Simulation summary

Crystal; Space group; System; experiment; Method; Computed electronic band gap [eV]
Rh₃Ni(111) slab; Pm3̄m, cubic; 4.3-Å-thick slab; -; HSE; 0.00
calcite-type InBO₃; -; -; band gap 5.4 eV (powder); PBE0@PBE; 5.39
Zr₂N₂O(101) slab; I4/mmm, tetragonal; 3.8-Å-thick slab; -; GAM; 2.91
MgLa₂SnO₆(112̄0) slab; R3̄, rhombohedral; 11.4-Å-thick slab; -; HSE12; 4.77
ScZr₂Fe; -; (001) surface slab, thickness ≈ 8 Å, indices referred to the ordered cell; -; HSE; 0.00
Ca₃PdZn₈; C2/m, monoclinic; -; -; HSE; 0.00
SnNb₂O₆(001) slab; C2/c, monoclinic; 11.1-Å-thick slab; bulk SnNb2O6 (C2/c): optical gap 2.33 eV (roughly, with about 2.45 eV in most powders from a flux, at an unstated temperature, by diffuse reflectance); r2SCAN+D3(BJ); 2.60
Li5CuO4; C2/m; (100) surface, 4.5 Å film; -; HSEsol; 2.66
ScOCl; Pmmn, orthorhombic; free-standing 2D crystal, 3-layer slab; -; HSE06+D3; 6.05
Ta5Mo3; C2/m; (010) surface, 8.0 Å film; -; HSE; 0.00
ZnWN₂; P6₃/mmc, hexagonal; -; -; N12; 0.28
YO₂(010) slab; C2/m, monoclinic; 9.3-Å-thick slab; -; HISS; 4.50
Ti4RuFe3; P4/mmm; -; -; HSE; 0.00
SrCuCo₂F₈(010) slab; Cmmm, orthorhombic; 7.2-Å-thick slab; -; HSE; 2.15
ordered Hg₀.₂Zn₀.₈S₀.₆Se₀.₄; Imm2, orthorhombic; -; -; MS0; 1.36
Ca₃PdIn₃Ge₂(101̄0) slab; P6̄2m, hexagonal; 12.6-Å-thick slab; -; HSE; 0.00